DFT results

| Compound | Space group | System | Theory | Remark | Result | lab value |
|---|---|---|---|---|---|---|
| hexagonal TaCo6Si6 | P6/mmm | - | BEEF-vdW | - | density of states within about 0.4 eV of the Fermi level 0.605 states/eV per atom | - |
| monoclinic CaMgTaN3 | P21/m | - | DFT (r2SCAN) | - | formation energy -1.4 eV/atom | - |
| monoclinic RbTi5Se8 | C2/m | neutral missing Se atom (VSe) (site 1 of 4), cell size N_atoms = 28 | DFT (r2SCAN) | - | mean outward shift of the defect site's first shell of neighbours 0.258 Å; largest shift of a host atom 0.383 Å | - |
| LiUBO5 | P21/c | neutral O vacancy (site 2 of 5), 32-atom cell | DFT-PBEsol | - | net spin moment of the cell 2 μB | - |
| tetragonal Rh2NiAl | P4/mmm | neutral N interstitial (N_i), cell size N_atoms = 32 | DFT (r2SCAN) | - | largest shift of a host atom 0.216 Å | - |
| hexagonal ScTiNi | P-62m | Ti-site Hf (HfTi), substitution level 1/9 | hybrid DFT (HSE06) | doubtful: it includes the strain energy of another functional's geometry | substitution energy 0.1 eV | - |
| rhombohedral RbAu3Si | R3 | Si-site As (AsSi), substitution level 1/7 | r2SCAN+rVV10 | - | substitution energy 0.2 eV | - |
| Ag3VS3Se | R3m | Mg substituting for Ag, 1 in 12 | SevenNet-0 (machine-learned potential) | - | substitution energy -2.2 eV | - |
| orthorhombic Ag2CdGeSTe3 | Ama2 | - | PET-OMat-S (machine-learned potential) | - | bulk modulus 38 GPa | - |
| Fe2Pt2Ni3 | I4/mmm | Zn substituting for Pt, 1 in 10 | DFT (r2SCAN) | - | density of states within about 0.4 eV of the Fermi level 0.930 states/eV per atom; spin polarisation near the Fermi level -62.62 %; net spin moment of the cell 43.64 μB; largest spin moment on one atom 3.096 μB | - |
| HfTi4Al2C3 | R-3m | neutral C vacancy (next to 3 Hf and 3 Ti), 40-atom cell | DFT-PBEsol | - | density of states within about 0.4 eV of the Fermi level 0.403 states/eV per atom | - |
| tetragonal La2Cu3ZnAl4 | P-4m2 | neutral Al antisite on the La site (AlLa), cell size N_atoms = 30 | hybrid DFT (HSE06) | - | density of states within about 0.4 eV of the Fermi level 0.382 states/eV per atom | - |
| monoclinic Ba2Ca2MnCoN4 | Cm | - | PET-OMat-S (machine-learned potential) | - | elastic Debye temperature 294.1 K | - |
| monoclinic Hf4ZnN2 | P21/m | - | r2SCAN+D3(BJ) | - | density of states within about 0.4 eV of the Fermi level 0.292 states/eV per atom | - |
| orthorhombic ZrF4 | Ccce | two-dimensional crystal, 2L | HSE06+D3 | - | mean distance to the nearest neighbour 2.115 Å; height between the outermost atoms 7.282 Å; mean spacing of the layers 5.101 Å | - |
| trigonal Ta5Nb3C2N2 | P3m1 | Nb-site Hf (HfNb) (site 1 of 3), substitution level 1/12 | HISS | - | density of states within about 0.4 eV of the Fermi level 0.303 states/eV per atom | - |
| MoN | P31c | Zr substituting for Mo (site 1 of 2), 1 in 16 | MS0 | - | density of states within about 0.4 eV of the Fermi level 0.423 states/eV per atom | - |
| monoclinic MnOF2(010) surface | P21/c | film thickness 12.3 Å | hybrid DFT (HSE06) | - | ionization energy 7.1 eV | - |
| La3Zn2 | I4/mmm | - | DFT (r2SCAN) | - | theoretical band gap 0.0 eV | - |
| PtTe | P42/mmc | - | DFT-PBEsol | - | density of states within about 0.2 eV of the Fermi level 0.117 states/eV per atom | - |
| TlGaSe2 | I4/mcm | - | DFT (r2SCAN) | - | lattice constant a 8.131 Å; lattice constant c 6.456 Å; density 6.724 g/cm³; mean distance to the nearest neighbour 2.637 Å; shortest distance between two atoms 2.440 Å | a = 8.053, c = 6.417 Å (diffraction), density 6.72 g/cm³ (TlSe type, high-pressure form II, directly measured density) |
| Al6P5Sb | C2 | - | hybrid DFT (HSE06) | - | volume 22 Å³/atom | - |
| orthorhombic Nb2Pd(100) surface | Fmmm | film thickness 3.6 Å | DFT-PBEsol | - | work function 4.1 eV | - |
| stannite-type Cu2CdSiTe4 | - | Cd-site Co (CoCd), substitution level 1/4 | DFT-PBEsol | doubtful: the moment doesn't fit the electron count, so bands are partly filled on this k-mesh | theoretical gap between filled and empty levels 0.000 eV | - |
| Au3Cu5Sn8 | P3m1 | neutral Au vacancy (site 1 of 3), 48-atom cell | DFT (r2SCAN) | - | mean outward shift of the defect site's first shell of neighbours -0.123 Å; largest shift of a host atom 0.150 Å | - |
| tetragonal CaCoSb2(100) surface | P4/nmm | film thickness 8.5 Å | DFT-PBEsol | - | net magnetic moment 0.0 μB/atom | - |
| cubic TiMnIrGe | F-43m | neutral missing Ti atom (VTi), 32-atom cell, chemical potentials of the pure elements | DFT (r2SCAN) | doubtful | formation energy 2.6 eV | - |
| monoclinic TaPtSe3Te | Cm | two-dimensional crystal, 2L | MS0 | doubtful | work function 4.3 eV | - |
| PtNi2CuAl4 | P4mm | Zn substituting for Al (next to 6 Al and 8 Ni), 1 in 16 | DFT-PBEsol | - | substitution energy 0.7 eV | - |
| monoclinic AuAg3(010) surface | C2/m | film thickness 8.6 Å | DFT (LDA) | - | density of states within about 0.2 eV of the Fermi level 0.291 states/eV per atom | - |
| RhAg2Zn5 | I4/mmm | - | DFT-PBEsol | - | formation energy -0.2 eV/atom | - |
| KNaGe2As2 | - | film, in (11-20) orientation,, t ≈ 8 Å, outermost Na atoms replaced with Li | hybrid DFT (HSE06) | doubtful: the cells may differ in a second way, such as a distortion that only some of them made, so their differences needn't come from the stated change | ionization energy 3.3 eV | - |